Calculated properties

- SnCoGd₃ (space group Pm3̄m, cubic): PET-OMat-S (machine-learned potential) volume per atom 27 Å3/atom
- In2ZrF6 (space group P-3m1), -1.2% biaxial strain in the (0001) plane: DFT-LDA strain energy per atom 0.989 meV atom⁻¹, average in-plane stress (tensile positive) -0.589 GPa
- YHBr2 (space group P63/mmc), +2.4% biaxial strain in the (0001) plane: HSE06+D3 (remark: without LO-TO splitting) maximum zone-center phonon frequency (no LO-TO splitting) 1026 1/cm
- Al₃Nb₅ (space group Cmmm, orthorhombic), on the lattice of Nb5In3: GGA-PBEsol (remark: without LO-TO splitting) maximum zone-center phonon frequency (no LO-TO splitting) 270 1/cm
- V₂TaN (space group C2/m, monoclinic): PET-OMat-S (machine-learned potential) bulk modulus B 227 GPa
- Zn₂Cd₂Se₃Te (space group Pm, monoclinic): GGA-PBEsol calculated band-gap energy 0.7 eV
- Zr3Ga (space group P63/mmc): MS1 D(E) averaged from about 0.2 eV below to about 0.2 eV above E_F 0.880 states/eV per atom
- Ga₂InB₂P₅ (space group R3m, rhombohedral): GGA-PBEsol formation energy from the elements -0.1 eV/atom
- HgZnPt₂Hf₂ (space group C2/m, monoclinic): SevenNet-l3i5 (machine-learned potential) volume per atom 18 Å3/atom
- monoclinic NiP₂ (space group C2/c, monoclinic): revTPSS calculated lowest direct bandgap 0.359 eV; vs observed: band gap = 0.5 eV (monoclinic, polycrystal, thermal gap, extrapolated to 0 K, resistivity versus temperature)
- La₂GeCN₄F₂ (space group C2/m, monoclinic): EV93 calculated band-gap energy 2.5 eV
- TiN (space group P6₃/mmc, hexagonal): r²SCAN volume per atom 11 Å3/atom; vs observed: TiN (Fm-3m): volume = 9.51 Å³/atom (diffraction)
- AlCaF₆ (space group Fm3̄m, cubic), +1.5% uniaxial strain along [111]: vdW-DF3-opt1 volume per atom 16 Å3/atom
- gamma-CuTi (space group P4/nmm, tetragonal), +1.5% biaxial strain in the (110) plane: EAM (force field) volume per atom 15 Å3/atom; vs observed: unstrained CuTi (P4/nmm): volume = 14.22 Å³/atom (diffraction)
- GaLa₇O₁₂ (space group P1, triclinic): SevenNet-l3i5 (machine-learned potential) formation energy from the elements -3.2 eV/atom
- Sn₂Zn₄TeSe₅ (space group C2/m, monoclinic): GGA-PBEsol volume per atom 21 Å3/atom
- SnAu₂In₂ (space group P3̄m1, trigonal): HSE (remark: doubtful) D(E) averaged from about 0.2 eV below to about 0.2 eV above E_F 0.331 states/eV per atom
- Sn₃Si₅ (space group I4̄2m, tetragonal): GFN1-xTB (tight binding) (remark: without LO-TO splitting) maximum zone-center phonon frequency (no LO-TO splitting) 465 1/cm
- SrCa3Pb2Sn2O12 (space group P1): HSE volume per atom 13 Å3/atom
- Ta2VCu (space group P42/mmc): HSE (remark: doubtful) maximum phonon frequency at Γ (simulation cell) 276.3 1/cm
- cubic CdS (space group F4̄3m, cubic), +0.5% uniaxial strain along [001]: r²SCAN volumetric mass density 4.709 g/cm³, average distance from each atom to its closest neighbor 2.548 Å, minimum distance from Cd to its nearest neighbors 2.548 Å, maximum first-shell bond length around cadmium 2.548 Å, ⟨ε_⊥⟩ -0.218 %; vs observed: unstrained CdS (sphalerite, F-43m): density = 4.835 g/cm³ (298 K, X-ray density)
- wurtzite BAs (space group P6₃mc, hexagonal), at 4 GPa: DD-RSH-CAM calculated lowest direct bandgap 3.127 eV; vs observed: BAs (F-43m) at ambient pressure: smallest direct gap = 4.12 eV (298 K, ellipsometry)
- NaHTe (space group P2₁/m, monoclinic): MACE-MPA-0 (machine-learned potential) (remark: doubtful: it relaxed to a cell whose proportions differ from the given one's by over 8%) softest optical mode frequency at q = 0 (negative if unstable) -167.7 1/cm
- Al₂PSb (space group R3m, rhombohedral): MACE-MPA-0+D3(BJ) (machine-learned potential) volume per atom 24 Å3/atom
- Mo₂LaGe₂C (space group P4/mmm, tetragonal): PET-OMAD-S (machine-learned potential) softest optical mode frequency at q = 0 (negative if unstable) 56.65 1/cm
- Cd4S2SeTe (space group R3m), +1.5% uniaxial strain along [1-100]: r²SCAN lattice parameter a 4.359 Å, unit-cell edge length c 42.26 Å, volumetric mass density 5.219 g/cm³, average distance from each atom to its closest neighbor 2.607 Å, minimum distance from Cd to its nearest neighbors 2.535 Å, maximum first-shell bond length around cadmium 2.826 Å
- TiNbRu3Ga (space group Amm2), -3% uniaxial strain along [001]: GGA-PBEsol D(E) averaged from about 0.2 eV below to about 0.2 eV above E_F 0.222 states/eV per atom, strain energy per atom 11.18 meV atom⁻¹, σ_uniaxial (tensile > 0) -8.268 GPa
- Nb₃TaP₃N (space group Cm, monoclinic): DFT-LDA (remark: doubtful: it includes the strain energy of another functional's geometry) ΔH_mix relative to TaNb₃P₄ (Cm) and TaNb₃N₄ (Cm) 154.3 meV atom⁻¹
- Au₂SiTe₃ (space group Cmc2₁, orthorhombic): r2SCAN+D3(BJ) m_e* 0.31 mₑ
- ZrTiSnS6 (space group P3m1), +2% uniaxial strain along [11-20], other dimensions held: r2SCAN+rVV10 calculated lowest direct bandgap 0.678 eV
- Cd4SnSe3Te2 (space group R3m): PET-OMAD-S (machine-learned potential) (remark: without LO-TO splitting) maximum zone-center phonon frequency (no LO-TO splitting) 152 1/cm
- Pb2CuS3 (space group Immm): HSE softest optical mode frequency at q = 0 (negative if unstable) -38.75 1/cm